[LDA] SiBiI [P3m1]: theoretical bandgap = 0.00 eV
[PBE] WS2, freestanding sheet: E_vac − E_VBM = 5.71 eV
[r2SCAN+D3(BJ)] GeS2 [Ibam], biaxial ε∥ = -1.2%, (001) plane: average volume per atom = 25.2 Å³ per atom [measured: unstrained GeS2 (I-42d): volume = 22.88 Å³/atom (diffraction)]
[rev-vdW-DF2] Ta2Si4C5Ge [P3m1]: enthalpy of formation = 0.00 eV atom⁻¹
[r2SCAN] NbPb2LaO6 [P4/mmm]: lattice parameter a = 4.345 Å, lattice constant c = 8.591 Å, ρ = 7.600 g cm⁻³, average distance from each atom to its closest neighbor = 2.251 Å
[PBEsol] LaBi2FeO6 [R3], at 5 GPa: maximum spin magnetic moment on a single atom = 3.910 Bohr magnetons
[rev-vdW-DF2] SnMgSe2 [P4mm] (remark: without LO-TO splitting): highest optical phonon frequency at Γ = 282 cm^-1
[PBEsol] ordered MgS0.5Se0.5 [P-4m2], biaxial ε∥ = +2.4%, (001) plane: theoretical bandgap = 2.56 eV
[LDA] monoclinic ZrO2: theoretical min. direct gap = 3.592 eV [measured: smallest direct gap = 5.3 eV (monoclinic, electron energy loss spectroscopy)]
[LDA] tetragonal Mo2B [I4/mcm], biaxial ε∥ = -1%, (001) plane: density of electronic states g(E) within roughly 0.2 eV on either side of the Fermi level = 0.684 states/eV per atom
[PBE] paraelectric NbLiO3 [R-3c], biaxial ε∥ = +1.5%, (0001) plane: relative change in the (0001) interplanar spacing = -1.051 %
[PBEsol] PbGeCSi [P3m1], -1.2% biaxial strain in the (0001) plane: average volume per atom = 19.4 Å³ per atom
[PBEsol] Ti2GaAl [Cmmm], +0.75% biaxial strain in the (100) plane: lattice parameter a = 5.537 Å, b-axis lattice constant = 8.015 Å, lattice constant c = 2.820 Å, ρ = 5.107 g cm⁻³, average distance from each atom to its closest neighbor = 2.769 Å, shortest Ga–X distance (X in the first shell) = 2.769 Å
[PBEsol] NbAs [I41md], +1% biaxial strain in the (001) plane: E_strained − E_unstrained = 3.511 meV/atom, average in-plane stress (tensile positive) = 3.278 GPa
[PBE] Pt3PdGe4 [Pm]: average volume per atom = 16.8 Å³ per atom
[LDA] SnCSi [C2/m]: density of electronic states g(E) within roughly 0.2 eV on either side of the Fermi level = 0.103 states/eV per atom, shear modulus (VRH average) = 74.67 GPa, Hill Young's modulus EH = 184.2 GPa